DFT results

We ran BEEF-vdW on Rb4ClBr3 (Pm-3m) ([110] axis strained uniaxially by -1.2%) and found that its volume is 42.9 Å³ per atom. When AuHf4C2S (P-6m2) is calculated with r2SCAN, the volume is 15.6 Å³ per atom. We ran HSE06 on HgRuZr2 (P4/mmm) (remark: without LO-TO splitting) and found that its highest zone-center phonon is 228 cm⁻¹. When In2CdZnLi2Se6 (P1) is calculated with PBEsol, the formation energy is -0.75 eV per atom. When RuHf4 (I4/m) (under an applied pressure of 6 GPa) is calculated with r2SCAN (remark: without LO-TO splitting), the highest zone-center phonon is 178 cm⁻¹. When In2CdSiN4 (I-42m) (under an applied pressure of 10 GPa) is calculated with GW (G₀W₀@HSE06), the calculated smallest direct gap is 2.564 eV. When Cr2MnSe4 (P-1) (-3% (001) biaxial strain) is calculated with LDA, the magnetic moment is 0.00 μB per atom. We ran HSE06 on AlAgZr (I4mm) and found that its calculated band gap is 0.00 eV. We ran PET-MAD-S 1.6 (machine-learned potential) on Ga3InN4 (P-4m2) and found that its volume is 12.3 Å³ per atom. We ran MACE-MPA-0+D3(BJ) (machine-learned potential) on AlInSi2S6 (Cm) and found that its lowest optical phonon at the zone centre (negative if imaginary) is 47.95 cm⁻¹. We ran SOGGA11 on Zn2CuMg (I-4m2) (lattice fixed to that of MgAgZn2) and found that its density of states within about 0.2 eV of the Fermi level is 0.309 states/eV per atom and its mean Fermi velocity is 9.858 10⁵ m/s. We ran PBEsol on sphalerite ZnTe and found that its volume is 27.9 Å³ per atom. Measurements on it find a volume of 28.22 Å³/atom (diffraction). We ran PBEsol on rock-salt ScSe (+1.5% (110) biaxial strain) and found that its lowest optical phonon at the zone centre (negative if imaginary) is 221.7 cm⁻¹. When pyrite-type MgSe2 (Pa-3) is calculated with r2SCAN, the shear modulus (Hill average) is 34.03 GPa, the Young's modulus (Hill average) is 84.78 GPa, the elastic constant C11 is 100.2 GPa, the elastic constant C12 is 33.30 GPa and the elastic constant C44 is 34.43 GPa. We ran WC on Ti4In3 (P6/mmm) and found that its formation energy is -0.03 eV per atom. We ran r2SCAN on InAgPdAu (Pmmm) and found that its density of states within about 0.2 eV of the Fermi level is 0.372 states/eV per atom and its mean Fermi velocity is 8.133 10⁵ m/s. We ran HISS on AlGa4InP6 (P3m1) and found that its lowest optical phonon at the zone centre (negative if imaginary) is 49.11 cm⁻¹. When CdMgO2 (Pmmn) is calculated with PBEsol, the shear modulus (Hill average) is 71.78 GPa, the Young's modulus (Hill average) is 185.8 GPa, the Poisson's ratio (Hill average) is 0.294, the longitudinal speed of sound in a polycrystal is 6.299 km/s and the transverse speed of sound in a polycrystal is 3.400 km/s. When Ruddlesden-Popper ZrBa2O4 (I4/mmm) is calculated with SOGGA11-X, the calculated band gap is 6.82 eV. When NiTiAl2 (P3m1) is calculated with OFR2, the density of states within about 0.2 eV of the Fermi level is 0.693 states/eV per atom and the mean Fermi velocity is 2.400 10⁵ m/s. When W3NbS8 (R-3m) is calculated with LDA (remark: doubtful: it includes the strain energy of another functional's geometry), the formation energy is -0.83 eV per atom. When SnPb3Se4 (R-3m) is calculated with PET-OMAD-S (machine-learned potential), the formation energy is -0.51 eV per atom. When BiMgRb (P4/nmm) is calculated with PBEsol+D3(BJ), the calculated band gap is 0.34 eV. When Al2ScYN4 (P2/m) (+1.2% (001) biaxial strain) is calculated with mBEEF, the volume is 10.8 Å³ per atom. We ran HSE06 on VInO4 (I4_1/a) (lattice fixed to that of ScVO4) and found that its lowest optical phonon at the zone centre (negative if imaginary) is 140.2 cm⁻¹. When CuPbSeTe (Amm2) is calculated with optB88-vdW, the density of states within about 0.4 eV of the Fermi level is 0.479 states/eV per atom. We ran HSE06 on Ta4GeSiN2 (P-6m2) and found that its calculated band gap is 0.00 eV. We ran HSE06 on InAl2NSb2 (Imm2) and found that its density of states within about 0.2 eV of the Fermi level is 0.030 states/eV per atom. We ran r2SCAN on Zr2As (I4/mmm) (under an applied pressure of 4 GPa) and found that its volume is 19.2 Å³ per atom. When cubic ReO3 (under an applied pressure of 3 GPa) is calculated with LDA, the volume is 13.0 Å³ per atom. Experimentally, ReO3 (Pm-3m) at ambient pressure has a volume of 13.02 Å³/atom (diffraction). We ran HISS on Ba3NP (P6_3/mmc) and found that its calculated band gap is 1.82 eV. We ran mBEEF on Ag3Si (Pmm2) and found that its density of states within about 0.2 eV of the Fermi level is 0.281 states/eV per atom and its mean Fermi velocity is 9.677 10⁵ m/s.